{"compound": "ordered GaSe0.5S0.5", "space_group": "P-6m2", "system": "-1.6% strain applied along the [11-20] axis", "method": "optB88-vdW", "calculated energy band gap [eV]": 1.0}
{"compound": "LiBiBr4", "system": "sheet, -0.5% in-plane biaxial strain", "method": "HSE", "calculated lowest direct band-gap energy E_dir [eV]": 3.587}
{"compound": "TiWVC2", "space_group": "R3m", "system": "(0001) biaxial strain, ε = +2.4%", "method": "r²SCAN", "strain perpendicular to the (0001) plane [%]": -1.516}
{"compound": "SnSi2Ge3", "space_group": "I-4m2", "method": "PBE0", "calculated energy band gap [eV]": 1.4}
{"compound": "chalcopyrite MgSiN2", "method": "PBE0", "calculated lowest direct band-gap energy E_dir [eV]": 5.680, "observed": "MgSiN2 (Pna21): smallest direct gap = 6.35 eV (film, optical transmittance)"}
{"compound": "Pb2TiSnO6", "space_group": "Pmm2", "method": "MACE-MPA-0 (machine-learned potential)", "mean atomic volume [A^3/atom]": 14}
{"compound": "SrMg2N2", "space_group": "P4mm", "system": "-1.5% uniaxial strain along [100], other dimensions held", "method": "GGA-PBEsol", "average distance from each atom to its closest neighbor [Å]": 2.138, "shortest N–neighbor distance in the first coordination shell [Å]": 2.020, "d_max from N to its first coordination shell [Å]": 2.223}
{"compound": "AlBAs2", "space_group": "P3m1", "method": "optB88-vdW", "calculated energy band gap [eV]": 0.0}